DFT results

With BLYP, we obtain for CuCaP2O7 in P2_1/c (remark: in its own antiferromagnetic order) a magnetic moment of 0.00 μ_B/atom.

Calculations on BaFe12O19 in P63/mmc with r2SCANh yield a magnetic moment of 0.62 μ_B/atom. When it is measured, the saturation moment per atom is 0.625 μB (M-type hexagonal ferrite (magnetoplumbite), 0 K).

Calculations on rock-salt TmTe in Fm-3m (4f electrons in the valence) with HSEsol (remark: in its own antiferromagnetic order) yield a magnetic moment of 0.00 μ_B/atom.

Calculations on orthorhombic thulium orthoferrite with PBE+D3 (remark: in its own antiferromagnetic order; 4f moments left out) yield a magnetic moment of 0.00 μ_B/atom.

With AM05, we obtain for intermetallic LaV2Al20 in Fd-3m a magnetic moment of 0.00 μ_B/atom.

Calculations on HgCr2S4 in Fd-3m with vdW-DF2 yield a magnetic moment of 0.86 μ_B/atom. Experiment gives it a saturation moment per atom of 0.8571 μB (2 K, SQUID magnetometry).

Calculations on ZrAu2 in I4/mmm with SCAN yield a magnetic moment of 0.06 μ_B/atom.

With LAK, we obtain for the chromium boride Cr3B4 in Immm (remark: in its own antiferromagnetic order) a magnetic moment of 0.00 μ_B/atom.

With revPBE+D3, we obtain for diiron arsenide in P4/nmm (remark: in its own antiferromagnetic order) a magnetic moment of 0.00 μ_B/atom.

Calculations on YGa in Cmcm with BEEF-vdW yield a magnetic moment of 0.00 μ_B/atom.

With vdW-DF3-opt2, we obtain for zinc blende manganese sulfide (remark: in its own antiferromagnetic order) a magnetic moment of 0.00 μ_B/atom.

Calculations on Ca2CuO3 in Immm with DFT (PBE) (remark: in its own antiferromagnetic order) yield a magnetic moment of 0.00 μ_B/atom.

Calculations on spinel cadmium chromite with PBE0 (remark: in its own antiferromagnetic order) yield a magnetic moment of 0.00 μ_B/atom.

With DFT-LDA, we obtain for GdIn3 in Pm-3m (remark: in its own antiferromagnetic order) a magnetic moment of 0.00 μ_B/atom.

Calculations on intermetallic Ce3Pd3Bi4 in I-43d with DFT (PBE) (remark: in its own antiferromagnetic order) yield a magnetic moment of 0.00 μ_B/atom.

Calculations on Mn3Sm2Sb4S12 in C2/m with r2SCAN+rVV10 (remark: in its own antiferromagnetic order; 4f moments left out) yield a magnetic moment of 0.00 μ_B/atom.